Calculated properties

crystal & symmetry & system & theory & remark & result & measured \\
\hline
Pb3Cd2S3Te2 & R3m & -1.5% uniaxial strain along [1-100] & GGA-PBEsol & - & hole mass (harmonic mean over directions) 0.420 m_e; energy relative to the unstrained cell 0.992 meV/atom; uniaxial stress, positive in tension -0.775 GPa & - \\
Se₂Y₃ & R3̄m & - & GGA-PBEsol & - & density of states within about 0.2 eV of the Fermi level 0.931 states/eV per atom & - \\
MgBe3Se4 & P-43m & - & GGA-PBEsol & - & formation energy -0.83 eV/atom & - \\
Hf3Sn & Pm-3n & on the lattice of Ta3Sn & HSE & - & density of states within about 0.2 eV of the Fermi level 0.808 states/eV per atom & - \\
ordered Ti₀.₂₅Zr₀.₇₅Ni & Pmmm & - & r²SCAN & - & formation energy -0.33 eV/atom & - \\
ordered Hg₀.₂₅Cd₀.₇₅S₀.₈₇₅Se₀.₁₂₅ & P3m1 & - & HSE & - & calculated band gap 1.29 eV & - \\
NiO₃Ti & R32 & R32 ordering, 88% unlike pairs & rigid-ion Morse (force field) & not the ground state & volume 10.2 Å³/atom & NiO3Ti (R-3): volume 10.08 Å³/atom (diffraction) \\
Ag₂BeSnTe₄ & Ama2 & - & r²SCAN & - & energy relative to the I-42m order 15.50 meV/atom & - \\
BaO₉Sr₂Ti₃ & P3̄m1 & +1.6% axial strain in the [112̄0] direction & mBJ & doubtful: the result may have an error that comes from the set-up or the analysis & hole mass (harmonic mean over directions) 1.425 m_e & - \\
AgCu₂O₁₀S₂ & C2/m & at p = 5 GPa & N12 & doubtful: a label or description may not fit the structure that was computed & volume 11.0 Å³/atom & - \\
FNbO₃Rb₂ & I4mm & - & vdW-DF2 & - & volume 17.6 Å³/atom & - \\
Nb₂Se₈TiW & Pmm2 & - & rVV10 & - & formation energy -0.74 eV/atom & - \\
N & R-3c & - & GW (G0W0@r2SCAN) & - & calculated smallest direct gap 13.63 eV & N2 (Pa-3): optical gap 8.5 eV (film, 6 K, VUV absorption) \\
Cl₆Mg₂Pb & P3̄1m & +1.5% biaxial strain parallel to (0001) & TM & doubtful & mean electron effective mass 0.86 m_e & - \\
GePtZn₂ & P6₃/mmc & - & MACE-MPA-0 (machine-learned potential) & - & volume 16.3 Å³/atom & - \\
ordered AlSe₀.₅S₀.₅ & - & freestanding sheet, in the unit cell of Ga₂SeS & GLLB-SC & - & mean electron effective mass 0.58 m_e & - \\
FeMgPd₆ & P4/mmm & -2% biaxial strain parallel to (001) & GGA-PBEsol & - & energy relative to the unstrained cell 6.446 meV/atom; mean in-plane stress, positive in tension -3.889 GPa & - \\
NiP₂U & P4/nmm & - & PET-OMat-S (machine-learned potential) & without LO-TO splitting & highest zone-center phonon frequency 354 cm-1 & - \\
BaCdLaSrTe₄ & Imma & Imma ordering, 100% unlike pairs & GGA-PBEsol & - & density of states within about 0.4 eV of the Fermi level 0.528 states/eV per atom; shear modulus (Hill average) 16.91 GPa; Young's modulus (Hill average) 44.62 GPa; energy relative to the P2/m order 10.52 meV/atom; Poisson's ratio (Hill average) 0.319; longitudinal speed of sound in a polycrystal 3.261 km/s & - \\
ordered Hf₀.₅Ti₀.₅VSeTe₃ & P1 & - & rVV10 & - & volume 27.0 Å³/atom & - \\
Al₃NiPtRh & P4mm & +1.2% axial strain in the [110] direction & r²SCAN & - & lattice constant a 2.960 Å; lattice constant c 9.024 Å; density 9.190 g/cm³; mean distance to the nearest neighbour 2.541 Å; shortest distance from Pt to its first shell of neighbours 2.633 Å; longest distance from Pt to its first shell of neighbours 3.095 Å & - \\
Cl₃H₄NPb & R3 & - & PET-MAD-S 1.6+D3(BJ) (machine-learned potential) & - & volume 19.3 Å³/atom & - \\
ordered Cd₀.₈Zn₀.₂S₀.₂Te₀.₂Se₀.₆ & C2 & +2.4% [010] uniaxial strain, lateral dimensions fixed & PET-OMAD-S (machine-learned potential) & - & energy relative to the unstrained cell 3.085 meV/atom; uniaxial stress, positive in tension 1.504 GPa & - \\
As₄Ga₃P₂Sb₃ & P3m1 & - & PET-MAD-S 1.6 (machine-learned potential) & doubtful: it relaxed to a cell whose proportions differ from the given one's by over 8%; without LO-TO splitting & highest zone-center phonon frequency 342 cm-1 & - \\
Pt3Rh3Al2 & Pmmm & - & rev-vdW-DF2 & - & density of states within about 0.2 eV of the Fermi level 0.713 states/eV per atom & - \\
C₁₀H₈N₆ & P2₁/c & +2.25% shear deformation between [100] and [010] & HSE06+D3 & - & mean distance to the nearest neighbour 1.158 Å; shortest distance from C to its first shell of neighbours 1.076 Å; longest distance from C to its first shell of neighbours 1.445 Å & - \\
Mn3WO6 & R-3 & -1% uniaxial strain along [11-20] & rSCAN & not the ground state; doubtful & mean electron effective mass 1.79 m_e & - \\
ThMn12-type Be₁₂Ti & - & - & GGA-PBEsol & - & density of states within about 0.4 eV of the Fermi level 0.212 states/eV per atom & - \\
AgAu₆In₂ & C2/m & - & r²SCAN & - & density of states within about 0.2 eV of the Fermi level 0.295 states/eV per atom & - \\
Fe2Co & P-3m1 & -2.4% biaxial strain in the (0001) plane & PBEsol+SOC & - & density of states within about 0.2 eV of the Fermi level 0.814 states/eV per atom; largest spin moment on one atom 2.450 μB; largest orbital moment on one atom, in size 0.079 μB & - \\
As₅In₆Sb & P3m1 & - & MACE-MPA-0+D3(BJ) (machine-learned potential) & without LO-TO splitting & highest zone-center phonon frequency 221 cm-1 & - \\
InSb₂Zn₂ & I4/mmm & -1.2% biaxial strain parallel to (110) & r2SCAN+SOC & - & volume 25.2 Å³/atom & - \\